DFT results

We ran r2SCAN on IrIn3 [P42/mnm] and found that its a-axis lattice constant is 7.039 Å and its c-axis length is 7.255 Å. Experimentally, it has a = 6.993, c = 7.191 Å (single crystal, single-crystal XRD).
We ran HSE06 on β-NaFeO2-type ZnGeN$_2$ and found that its a-axis lattice constant is 5.452 Å, its unit cell dimension b is 6.437 Å, its c-axis length is 5.187 Å, its density is 6.057 g/cm³, its mean nearest-neighbour distance is 1.896 Å and its mean Zn–neighbor distance (4 nearest neighbors) is 2.050 Å. In the lab, ZnGeN2 (Pna21) shows a = 5.467, b = 6.446, c = 5.191 Å (powder XRD, on the paper's own axes).
We ran HSE06 on BaPbTi$_2$O$_6$ [Amm2] and found that its a-axis lattice constant is 3.870 Å, its unit cell dimension b is 7.758 Å and its c-axis length is 8.928 Å.
We ran r2SCAN on Ca$_6$PdSb$_2$ [P$\bar{6}$2m] and found that its a-axis lattice constant is 8.326 Å and its c-axis length is 4.531 Å.